Calculated properties

Within r²SCAN, beryllium copper gallium telluride (Be2CuGaTe4) (I-42m, No. 121) is found to have an a-axis lattice constant of 5.841 Å, a c-axis lattice parameter of 11.69 Å, a crystal density of 5.511 g cm⁻³ and an average nearest-neighbor distance of 2.504 Å. Within HISS+SOC, PoO2 (Fm-3m, No. 225) (remark: without LO-TO splitting) is found to have a highest-frequency Γ mode without LO–TO splitting of 486 cm-1. intermetallic RuAl2 (Fddd, No. 70) (under biaxial strain of +1% in the (100) plane, other dimensions fixed) was studied in HSEsol, where its calculated energy band gap equals 0.5 eV. Experimentally, unstrained RuAl2 (Fddd) has a band gap of 0.3 eV (polycrystal, 95% dense, Arrhenius fit of resistivity above 500 K). Within r²SCAN, barium beryllium tin oxide (BaBeSnO4) (Cm, No. 8) is found to have a crystal density of 4.894 g cm⁻³, an average nearest-neighbor distance of 1.808 Å, an a-axis lattice constant of 9.199 Å, a cell parameter along the b axis of 5.610 Å, a c-axis lattice parameter of 5.263 Å and a lattice parameter β (conventional cell) of 124.7 degrees. Within HSE, barium lanthanum ruthenium oxide (Ba2LaRuO6) (R-3, No. 148) ((0001)-plane biaxial strain: +1.5%) (remark: not the ground state) is found to have a calculated energy band gap of 2.2 eV. Within r²SCAN, calcium oxide (CaO2) (Pna2_1, No. 33) ((001)-plane biaxial strain: -3%) (remark: without LO-TO splitting) is found to have a highest-frequency Γ mode without LO–TO splitting of 892 cm-1. Within GGA-PBEsol, Ti2InSi (P4/mmm) (remark: without LO-TO splitting) is found to have a highest-frequency Γ mode without LO–TO splitting of 370 cm-1. intermetallic CoAu5 (Cmmm, No. 65) was studied in GGA-PBEsol (remark: not the ground state), where its min. optical phonon freq. at Γ (imag. as negative) equals 68.76 cm-1. Pb5S3Se2 (R-3m, No. 166) was studied in HSE, where its E_form equals -0.6 eV atom⁻¹. MgY3O (Pm-3m) was studied in rev-vdW-DF2, where its min. optical phonon freq. at Γ (imag. as negative) equals 125.4 cm-1. NiAu2In4 (R-3m) was studied in PBEsol+DMFT, where its largest lasting magnetic moment of any d shell in the paramagnetic regime equals 0.054 μB, its max. instantaneous d moment equals 0.964 μB and its quasi-particle mass in units of the bare band mass equals 1.091. gallium telluride (Ga2Te5) (C2/m, No. 12) was studied in DFT-LDA (remark: doubtful: the gap is so narrow that the bands may be crossed or inverted), where its calculated energy band gap equals 0.1 eV. As measured, Ga2Te5 (I4/m) has a smallest direct gap of 1.36 eV (film, optical absorption corrected for scattering). Within GGA-PBEsol, Y3BiO2S4 (Cm, No. 8) is found to have a V/N of 19 Å^3/atom. scandium indium yttrium nitride (Sc2In2YN5) (R-3m, No. 166) was studied in HLE17, where its effective mass of electrons equals 0.46 m0. intermetallic FeRu3Pt4 (I4/mmm, No. 139) was studied in GGA-PBEsol (remark: not the ground state; doubtful), where its total magnetic moment per atom equals 0.5 Bohr magnetons per atom. intermetallic SrNiGa3 (I4mm, No. 107) was studied in GGA-PBEsol, where its density of states within about 0.2 eV of the Fermi energy equals 0.497 states/eV per atom, its Voigt–Reuss–Hill shear modulus equals 36.00 GPa, its E_Hill equals 92.74 GPa, its elastic stiffness constant C11 equals 122.9 GPa, its elastic stiffness constant C12 equals 27.25 GPa and its elastic stiffness constant C13 equals 61.34 GPa. Within HISS, ScV3O6 (R3) (remark: doubtful) is found to have a calculated energy band gap of 3.2 eV. Within PBEsol+D3(BJ), gold arsenide (AuAs) (Imma, No. 74) (in the unit cell of AuP) is found to have a density of states within about 0.2 eV of the Fermi energy of 0.036 states/eV per atom. Within GGA-PBEsol, AlBr2I (P6_3/mmc, No. 194) is found to have an E_form of -0.6 eV atom⁻¹. Within r²SCAN, Ni4Se3O (I-42m) is found to have a density of states within about 0.4 eV of the Fermi energy of 0.807 states/eV per atom and a largest normal-mode wavenumber at the simulation cell's Brillouin-zone center of 418.7 cm-1. In4SbP3 (P-43m) was studied in HSE (remark: doubtful: it includes the strain energy of another functional's geometry), where its mixing energy relative to InP and InSb in the F-43m structure equals 47.00 meV/atom. intermetallic HfTiZnIn (P4mm, No. 99) was studied in DFT-LDA, where its V/N equals 17 Å^3/atom. Cd6S5Se (P31m, No. 157) was studied in r²SCAN, where its a-axis lattice constant equals 7.262 Å, its c-axis lattice parameter equals 6.817 Å, its crystal density equals 4.874 g cm⁻³ and its average nearest-neighbor distance equals 2.553 Å. Within HISS, Ir2Cu5 (C2/m) is found to have a density of states within about 0.2 eV of the Fermi energy of 0.397 states/eV per atom.